{"compound": "zirconium carbosulfide MAX phase", "method": "DFT (r2SCAN)", "a-axis lattice constant [Å]": 3.429, "lattice constant c [Å]": 12.20, "experiment": "a = 3.396, c = 12.11 Å (diffraction)"}
{"compound": "TiNiSi2", "space_group": "Pmmn", "system": "(001) surface, 4.8 Å film", "method": "DFT (r2SCAN)", "density of states within about 0.2 eV of the Fermi energy [states/eV per atom]": 0.485}
{"compound": "orthorhombic MoS4Zr", "space_group": "Pmmn", "system": "2D form, layer number N = 1", "method": "DFT (PBEsol)", "calculated band gap [eV]": 0.00}
{"compound": "TaW2", "space_group": "Fmmm", "system": "(001) surface, 20.4 Å film", "method": "DFT (r2SCAN)", "calculated band gap [eV]": 0.00}
{"compound": "rhombohedral CNZr2", "space_group": "R-3m", "method": "DFT (PBEsol)", "a-axis lattice constant [Å]": 3.261, "lattice constant c [Å]": 16.00}
{"compound": "cubic spinel zinc gallate", "system": "neutral oxygen vacancy defect (VO), 28-atom supercell, elemental reference states", "method": "DFT (PBE)", "remark": "doubtful: it includes the strain energy of another functional's geometry", "energy of formation [eV]": 4.55}
{"compound": "Ga3AlAs4", "space_group": "Cm", "system": "(010) surface, 6.1 Å film", "method": "HSE06@PBE", "ionization potential (IP) [eV]": 5.48}
{"compound": "tetragonal hafnium disulphide", "space_group": "I-42d", "method": "DFT (PBE)", "calculated widest gap in the density of states around E_F [eV]": 2.458, "calculated HOMO-LUMO energy gap ΔE_HL [eV]": 2.458, "experiment": "HfS2 (P-3m1): band gap 1.96 eV"}
{"compound": "trigonal Cd2Cl6Mg", "space_group": "P-31m", "method": "revPBE+D3(BJ)", "remark": "doubtful", "directional harmonic mean hole mass ⟨1/m_h*⟩⁻¹ [m_0]": 1.556}
{"compound": "TaMoCo4", "space_group": "F-43m", "system": "Ru substituting for Co, 1 in 16", "method": "PET-OMat-S (machine-learned potential)", "substitution energy [eV]": 0.26}
{"compound": "Ba2TeSe", "space_group": "P4/mmm", "method": "PBE+D4", "calculated band gap [eV]": 1.70}
{"compound": "rhombohedral IrLi2O6Os", "space_group": "R-3", "system": "neutral iridium vacancy defect (VIr), 40-atom supercell", "method": "DFT (PBE)", "mean outward relaxation of the nearest neighbours around the defect [Å]": 0.159, "largest displacement magnitude among host-lattice atoms [Å]": 1.255}
{"compound": "B19 IrMo", "space_group": "Pmma", "system": "(0 0 1) surface plane, 9.6 Å thick film", "method": "DFT (PBEsol)", "density of states within about 0.2 eV of the Fermi energy [states/eV per atom]": 0.926}
{"compound": "trigonal Mo2N4TaW", "space_group": "P3m1", "system": "neutral molybdenum antisite on the tungsten site (MoW), 32-atom supercell", "method": "DFT (PBEsol)", "mean outward relaxation of the nearest neighbours around the defect [Å]": 0.011, "largest displacement magnitude among host-lattice atoms [Å]": 0.022}
{"compound": "tetragonal Mg2N4SiSn", "space_group": "I-4", "method": "mBJ", "calculated widest gap in the density of states around E_F [eV]": 3.209, "calculated HOMO-LUMO energy gap ΔE_HL [eV]": 3.209}
{"compound": "tetragonal BaO6SrZr2", "space_group": "I-42m", "system": "nitrogen at the oxygen position (NO) (site 1 of 2), doped with 16.7% nitrogen", "method": "AM05", "cell spin magnetic moment [μB]": 1, "largest on-site spin moment [μB]": 0.667}